[DFT-PBE] Pb5S4Se (C2/m), (010) surface, 6.4 Å film: average nearest-neighbor distance = 2.746 Å, film thickness (nucleus to nucleus) = 4.436 Å, shortest nearest-neighbor distance = 2.546 Å
[PBE+D3] AlIn2Ga3As6 (P31m): energy relative to the composition-weighted average of InGaAs2 and AlGaAs2 in their P3m1 forms = -5.208 meV/atom
[DFT-PBE] ScAlN2 (P3m1), (11-20) surface, 6.7 Å film: calculated direct gap Eg,dir = 2.197 eV
[DFT-PBE] Al2PAs (Pmn21): ΔHf = -0.6 eV/atom
[DFT-PBEsol] B2 AuMg (110), thickness t = 9.2 Å: workfunction = 4.1 eV
[DFT-PBE] NiAs-type ScTe (P63/mmc), Y substituting for Sc, under +1% of biaxial strain in the (0001) plane, 1 in 18: electronic DOS in a window of about ±0.4 eV centered on the Fermi energy = 0.743 states/eV per atom
[DFT-PBEsol] InBAs2 (P3m1), (11-20) surface, 5.6 Å film: electronic DOS in a window of about ±0.2 eV centered on the Fermi energy = 0.346 states/eV per atom
[DFT-PBE] Ti3Ta3C4Si2 (P3m1), neutral C vacancy (site 3 of 4), 48-atom cell, from the pure elements (remark: doubtful): energy of formation = 2.0 eV
[DFT (LDA)] tetragonal Ni3Zn2Ga (110) (#123), thickness t = 5.9 Å (remark: doubtful: it includes the strain energy of another functional's geometry): surface energy per unit area = 1.9 J/m²
[DFT-PBEsol] triclinic Ti3GeN4O2 (#1): ρ = 3.176 g/cm3, average nearest-neighbor distance = 1.824 Å, cell parameter a = 5.355 Å, lattice parameter b = 5.802 Å, length of lattice vector c = 5.828 Å, mean Ti–neighbor distance (4 nearest neighbors) = 1.884 Å
[DFT-PBE] orthorhombic Co2Ni2CuPd3 (#25): ρ = 10.00 g/cm3, average nearest-neighbor distance = 2.538 Å, cell parameter a = 2.693 Å, lattice parameter b = 3.504 Å, length of lattice vector c = 10.87 Å, mean Cu–neighbor distance (12 nearest neighbors) = 2.682 Å
[DFT-PBE] niobium monohydride, (001) surface slab, film thickness ~8 Å: electronic DOS in a window of about ±0.2 eV centered on the Fermi energy = 0.818 states/eV per atom
[MS2] monoclinic TaNbN (#8): electronic DOS in a window of about ±0.4 eV centered on the Fermi energy = 0.383 states/eV per atom
[PBE0@PBE] wurtzite Si0.5Ge0.5 (10-10) (#186), H-terminated 6.8 Å slab: ionization potential (IP) = 5.3 eV
[DFT-PBE] Bi2Sb2SeTe5, neutral Bi vacancy (next to 1 Se and 5 Te) in a sheet, 20-atom host supercell, chemical potentials taken from the elemental phases (remark: doubtful: it includes the strain energy of another functional's geometry): energy of formation = 1.7 eV
[HSE06@PBE] rhombohedral CdZnSeTe (11-20) (#160), thickness t = 6.4 Å: electron affinity = 3.7 eV
[rev-vdW-DF2] monoclinic PdSeS (#14), neutral Pd vacancy (site 2 of 2), 24-atom host supercell, chemical potentials taken from the elemental phases: energy of formation = 1.3 eV
[DFT-PBEsol] hexagonal ordered W0.25Mo0.75C (#187), substitutional P on the C site (next to 6 Mo), sublattice concentration 1/12: substitution energy = 0.4 eV
[PET-MAD-S 1.6 (machine-learned potential)] orthorhombic ordered SnS0.5Se0.5 (#31): cell volume per atom = 27 Å^3/atom
[vdW-DF-cx] tetragonal MgNiH2 (#123), neutral H vacancy, +1% biaxial epitaxial strain on (001) (ordered-phase indexing), 32-atom simulation cell, elemental phases as reference (remark: doubtful: it includes the strain energy of another functional's geometry): energy of formation = 0.2 eV
[DFT-PBE] monoclinic scandium aluminate (#12): cell volume per atom = 11 Å^3/atom; vs lab value: ScAlO3 (Pnma): volume 9.30 Å³/atom (283 K, diffraction)
[PET-OMat-S (machine-learned potential)] tetragonal Li6VBr4Cl4 (#139): elastic Debye temperature θD = 274.6 K
[DFT-PBE] L10 AuCu (P4/mmm), (110) surface, 10.3 Å film: average nearest-neighbor distance = 2.681 Å, film thickness (nucleus to nucleus) = 8.190 Å, shortest nearest-neighbor distance = 2.658 Å
[RPBE] cubic Nb6HgSn (#200) (remark: doubtful: it includes the strain energy of another functional's geometry): ΔHf = 0.0 eV/atom
[PBE+D3(BJ)] tetragonal Fe2AsCl (#99): calculated energy gap = 0.0 eV
[DFT (LDA)] monoclinic In2AlGaO6 (#8): me* = 0.25 m0
[PET-OMat-S (machine-learned potential)] cubic Li2AgSn (#225), neutral Sn vacancy, 32-atom host supercell, chemical potentials taken from the elemental phases: energy of formation = 0.9 eV
[DFT-PBEsol] NaBiS2 (R-3m): calculated direct gap Eg,dir = 1.528 eV; vs lab value: NaBiS2 (alloy, Fm-3m): band gap 1.4 eV (nanostructure, optical absorption)
[LDA (VWN)] rock salt indium nitride (001), thickness t = 11.8 Å (remark: doubtful): electronic DOS in a window of about ±0.2 eV centered on the Fermi energy = 0.111 states/eV per atom
[DFT-PBE] TaWSe4, substitutional Sb on the W site in a sheet, 25% Sb substitution: electronic DOS in a window of about ±0.4 eV centered on the Fermi energy = 0.348 states/eV per atom
[DFT-PBE] orthorhombic Na2In3SnPb2 (#47): ΔHf = -0.1 eV/atom
[PET-OMat-S (machine-learned potential)] orthorhombic LiSr2Ge3 (#58): cell volume per atom = 26 Å^3/atom